1. tin nitride (Sn3N4) [P31c]: MACE-MPA-0 (machine-learned potential) B0 112 GPa; vs lab value: Sn3N4 (γ, spinel, Fd-3m): bulk modulus = 149 GPa (equation of state)
2. ScInGa2O6 [P3m1], at 6 GPa: HSEsol computed energy band gap 3.80 eV
3. ZrSiC2 [P6_3mc]: vdW-DF-cx cell volume per atom 13.4 Å3/atom
4. CoPt2NiSi4 [Pm], uniaxial strain ∥ [001]: -1%: PBE cell volume per atom 13.6 Å3/atom
5. TaSiC2 [P3m1]: LDA (remark: doubtful: it includes the strain energy of another functional's geometry) ΔHf 0.12 eV/atom
6. silicon diselenide (SiSe2) [P3_121]: LDA (remark: without LO-TO splitting) highest optical phonon frequency at Γ 435 cm-1; vs lab value: SiSe2 (bulk chain structure of edge-sharing tetrahedra, Ibam): highest zone-centre phonon = 515 cm⁻¹ (Raman)
7. WTaS2Se2 [Pm]: r²SCAN+D3(BJ) average Ta-site bond length (6 nearest neighbors) 2.512 Å
8. H3AlO3 [P2_12_12_1], (001) biaxial strain, ε = +1%: PBE unit-cell edge length a 5.167 Å, unit-cell edge length b 5.208 Å, unit-cell parameter c 7.278 Å, theoretical density 2.645 g/cm3, nearest-neighbor distance averaged over all atoms 1.127 Å, smallest first-neighbour distance of hydrogen 0.985 Å; vs lab value: H3AlO3 (P212121): a = 5.063 Å (neutron diffraction, on the paper's own axes); unstrained H3AlO3 (monoclinic, P21/c): density = 2.42 g/cm³ (298 K)
9. BaSrHf2O6 [P4/mmm], -2.4% uniaxial strain along [001]: PBEsol cell volume per atom 13.8 Å3/atom
10. ScBiAl2O6 [R3]: PBEsol computed direct band gap 2.977 eV
11. SnSi3 [Cmcm], on the lattice of GeSi3: PBEsol computed energy band gap 0.00 eV
12. bismuth telluride (Bi2Te3) [R-3m]: PBE+D4 cell volume per atom 33.6 Å3/atom; vs lab value: volume = 33.87 Å³/atom (diffraction)
13. PbAl2TiO6 [R32]: MACE-MPA-0 (machine-learned potential) ΔHf -2.50 eV/atom
14. MgCdZnSe3 [P3m1]: MACE-MPA-0+D3(BJ) (machine-learned potential) ΔHf -0.82 eV/atom
15. BiNbC2 [P6_3mc], 1 GPa: r²SCAN+D3(BJ) cell volume per atom 18.6 Å3/atom
16. wurtzite zinc telluride [P6_3mc]: PBE0@PBE computed energy band gap 2.66 eV; vs lab value: ZnTe (P63mc): band gap = 2.3 eV (nanostructure, micro-photoluminescence of single nanowires at room temperature)
17. ordered Mn2Ga0.5Al0.5C2 [C2/m], lattice fixed to that of Mn4GaAlB4: WC magnetic moment 0.57 μB/atom
18. GeSi4C [Imm2]: PBEsol computed energy band gap 0.00 eV
19. MgZnGeO4 [Imma], uniaxial strain ∥ [100]: -2%: PBEsol energy difference ΔE with respect to the unstrained lattice 3.324 meV/atom, applied uniaxial stress (σ > 0 for tension) -4.936 GPa
20. lanthanum tantalate (LaTaO4) [P-4m2], 2.5 GPa: PBEsol computed direct band gap 2.420 eV
21. TaNbV2O10 [Pm]: r²SCAN ΔHf -2.70 eV/atom
22. CdHgTe2 [P3m1], -3% uniaxial strain along [11-20], other dimensions held: PBEsol (remark: without LO-TO splitting) highest optical phonon frequency at Γ 153 cm-1
23. In3PAs2 [I-4m2]: PBEsol single-crystal elastic constant C44 37.20 GPa, ν_VRH 0.295, empirically predicted hardness HV 4.216 GPa, isotropic aggregate VP 4.246 km s⁻¹, polycrystalline transverse sound velocity 2.289 km s⁻¹, Debye temperature ΘD from the average sound velocity 252.7 K
24. TiCrC2 [R-3m]: r²SCAN (remark: doubtful) DOS near EF (about ±0.4 eV) 0.538 states/eV per atom